Formula; Space group; System; Functional; Remark; Result; experimental value
alpha-titanium; P6_3/mmc; -; DFT (PBE); -; "density of states within about 0.2 eV of the Fermi level 1.043 states/eV per atom; mean Fermi velocity 2.792 10⁵ m/s"; -
fluorite-type PtGa2; Fm-3m; +2% biaxial strain in the (110) plane, other dimensions held; DFT-LDA; -; "density of states within about 0.2 eV of the Fermi level 0.410 states/eV per atom; mean Fermi velocity 9.853 10⁵ m/s; mean in-plane stress, positive in tension 5.407 GPa"; -
titanium mononitride; -; at 1.5 GPa; DFT (PBE); -; "density of states within about 0.2 eV of the Fermi level 0.405 states/eV per atom; mean Fermi velocity 7.270 10⁵ m/s; Drude plasma energy (mean over directions) 7.908 eV; resistivity times mean free path, ρλ (mean over directions) 5.941 10⁻¹⁶ Ω m²"; TiN (Fm-3m) at ambient pressure: plasma energy = 7 eV
VZrTi2N2; Amm2; -; r2SCAN meta-GGA; -; "density of states within about 0.2 eV of the Fermi level 0.521 states/eV per atom; Drude plasma energy (mean over directions) 3.358 eV; resistivity times mean free path, ρλ (mean over directions) 15.41 10⁻¹⁶ Ω m²"; -
YRu2P2; I4/mmm; -; WC; -; density of states within about 0.2 eV of the Fermi level 0.376 states/eV per atom; -
YRu2Si2; I4/mmm; -; DFT-LDA; -; density of states within about 0.2 eV of the Fermi level 0.505 states/eV per atom; -
indium metal; I4/mmm; -; DFT-LDA; -; "density of states within about 0.2 eV of the Fermi level 0.446 states/eV per atom; mean Fermi velocity 14.92 10⁵ m/s; Drude plasma energy (mean over directions) 10.58 eV; Drude plasma energy (in the basal plane) 10.71 eV; Drude plasma energy (along c) 10.31 eV; resistivity times mean free path, ρλ (mean over directions) 7.072 10⁻¹⁶ Ω m²"; plasma energy = 10.9 eV (unrestricted Drude plus two-Lorentz fit)
HfTiN; Pmn2_1; -; DFT (PBEsol); -; "density of states within about 0.2 eV of the Fermi level 0.452 states/eV per atom; shear modulus (Hill average) 110.1 GPa; Young's modulus (Hill average) 279.9 GPa; Drude plasma energy (mean over directions) 3.691 eV; resistivity times mean free path, ρλ (mean over directions) 14.31 10⁻¹⁶ Ω m²; Poisson's ratio (Hill average) 0.271"; -
elemental silver; -; under biaxial strain of +1.5% in the (001) plane; DFT (PBEsol); -; "density of states within about 0.2 eV of the Fermi level 0.265 states/eV per atom; mean Fermi velocity 14.15 10⁵ m/s; Drude plasma energy (mean over directions) 9.156 eV; Drude plasma energy (in the basal plane) 9.161 eV; Drude plasma energy (along c) 9.148 eV; resistivity times mean free path, ρλ (mean over directions) 8.399 10⁻¹⁶ Ω m²"; unstrained Ag (Fm-3m): plasma energy = 8.81 eV, plasma energy = 9.01 eV (Drude fit by eye to infrared optical constants), plasma energy = 9.02 eV (Drude fit to optical data)
γ-VH2; Fm-3m; -1% biaxial strain in the (001) plane; r2SCAN meta-GGA; -; "density of states within about 0.2 eV of the Fermi level 0.453 states/eV per atom; mean Fermi velocity 3.574 10⁵ m/s; Drude plasma energy (mean over directions) 5.193 eV; Drude plasma energy (in the basal plane) 5.119 eV; Drude plasma energy (along c) 5.339 eV; resistivity times mean free path, ρλ (mean over directions) 7.044 10⁻¹⁶ Ω m²"; -
L21 HfNi2Al; -; -; WC; -; "density of states within about 0.2 eV of the Fermi level 0.712 states/eV per atom; mean Fermi velocity 3.940 10⁵ m/s"; -
VTaCO; P-6m2; at the lattice parameters of VTaCN; RPBE; -; "density of states within about 0.2 eV of the Fermi level 0.630 states/eV per atom; mean Fermi velocity 3.237 10⁵ m/s; spin polarisation near the Fermi level 12.00 %; largest spin moment on one atom 0.202 μB"; -
Al3N2As; I-4m2; -; DFT (PBEsol); -; density of states within about 0.2 eV of the Fermi level 0.142 states/eV per atom; -
MoRu2Al; Fm-3m; -; r2SCAN meta-GGA; doubtful: the average over energy may be far from the value at the Fermi level itself, and can even change the other way; density of states within about 0.2 eV of the Fermi level 1.075 states/eV per atom; -
Ti2NbC2N; I4mm; -; DFT (PBEsol); -; "density of states within about 0.2 eV of the Fermi level 0.348 states/eV per atom; shear modulus (Hill average) 208.6 GPa; Young's modulus (Hill average) 506.4 GPa; elastic constant C11 567.6 GPa; elastic constant C12 190.9 GPa; elastic constant C13 129.4 GPa"; -
Zr2RuSi; P6_3/mmc; -; AM05; -; density of states within about 0.2 eV of the Fermi level 0.748 states/eV per atom; -
SrCdGe; P-6m2; -; DFT (PBEsol); -; "density of states within about 0.2 eV of the Fermi level 0.455 states/eV per atom; mean Fermi velocity 4.182 10⁵ m/s; shear modulus (Hill average) 26.76 GPa; Young's modulus (Hill average) 66.58 GPa; elastic constant C11 104.6 GPa; elastic constant C12 36.92 GPa"; -
LiPtAl2; Fm-3m; at the lattice parameters of LiPtGa2; DFT (PBEsol); -; "density of states within about 0.2 eV of the Fermi level 0.243 states/eV per atom; mean Fermi velocity 9.995 10⁵ m/s"; -
NiCu2Al; F-43m; -; DFT (PBE); -; "density of states within about 0.2 eV of the Fermi level 0.392 states/eV per atom; mean Fermi velocity 8.261 10⁵ m/s"; -
Ti2CGe MAX phase; P6_3/mmc; under biaxial strain of +2% in the (0001) plane; r2SCAN meta-GGA; -; "density of states within about 0.2 eV of the Fermi level 0.408 states/eV per atom; energy relative to the unstrained cell 10.82 meV/atom; mean in-plane stress, positive in tension 6.326 GPa"; -
rocksalt hafnium mononitride; -; +1.6% strain applied along the [110] axis; DFT (PBE); -; "density of states within about 0.2 eV of the Fermi level 0.310 states/eV per atom; mean Fermi velocity 10.60 10⁵ m/s; Drude plasma energy (mean over directions) 9.065 eV; resistivity times mean free path, ρλ (mean over directions) 6.661 10⁻¹⁶ Ω m²; energy relative to the unstrained cell 3.196 meV/atom; uniaxial stress, positive in tension 5.351 GPa"; HfN (Fm-3m): plasma energy = 8.09 eV (film, 295 K, Drude-Lorentz fit to published optical spectra)
Ti2Cd; I4/mmm; -; PBE+SOC; -; "density of states within about 0.2 eV of the Fermi level 0.631 states/eV per atom; mean Fermi velocity 2.843 10⁵ m/s"; -
TiTaW2; P4mm; -; r2SCAN meta-GGA; -; "density of states within about 0.2 eV of the Fermi level 1.105 states/eV per atom; mean Fermi velocity 4.269 10⁵ m/s"; -
LuCu2Si2; I4/mmm; at the lattice parameters of CaCu2Si2; r2SCAN meta-GGA; -; density of states within about 0.2 eV of the Fermi level 0.230 states/eV per atom; -
Ti3Ni2; P-3m1; -; DFT (PBEsol); -; "density of states within about 0.2 eV of the Fermi level 1.368 states/eV per atom; spin polarisation near the Fermi level 10.59 %; shear modulus (Hill average) 32.98 GPa; Young's modulus (Hill average) 91.78 GPa; elastic constant C11 188.2 GPa; elastic constant C12 125.6 GPa"; -
cubic tantalum monocarbide; -; at 10 GPa; DFT (PBE); -; "density of states within about 0.2 eV of the Fermi level 0.301 states/eV per atom; mean Fermi velocity 9.956 10⁵ m/s"; -
HfSiO; P4/nmm; -; DFT (PBEsol); -; "density of states within about 0.2 eV of the Fermi level 0.172 states/eV per atom; shear modulus (Hill average) 118.5 GPa; Young's modulus (Hill average) 294.5 GPa; elastic constant C11 330.9 GPa; elastic constant C12 119.4 GPa; elastic constant C13 90.21 GPa"; -
antifluorite diberyllium boride; Fm-3m; -; r2SCAN meta-GGA; -; "density of states within about 0.2 eV of the Fermi level 0.236 states/eV per atom; mean Fermi velocity 10.21 10⁵ m/s"; -
LaNiBN; P4/nmm; -; DFT (PBEsol); -; density of states within about 0.2 eV of the Fermi level 0.427 states/eV per atom; -
Ag2Cd; R-3m; on the lattice of Ag2In; revPBE; -; density of states within about 0.2 eV of the Fermi level 0.308 states/eV per atom; -
VTiSi4; F222; at the lattice parameters of HfTiSi4; optB88-vdW; -; density of states within about 0.2 eV of the Fermi level 0.409 states/eV per atom; -
Mo3Ir; P-6m2; -; r2SCAN meta-GGA; -; "density of states within about 0.2 eV of the Fermi level 0.931 states/eV per atom; mean Fermi velocity 4.298 10⁵ m/s; Drude plasma energy (mean over directions) 6.351 eV; Drude plasma energy (in the basal plane) 6.895 eV; Drude plasma energy (along c) 5.092 eV; resistivity times mean free path, ρλ (mean over directions) 6.663 10⁻¹⁶ Ω m²"; -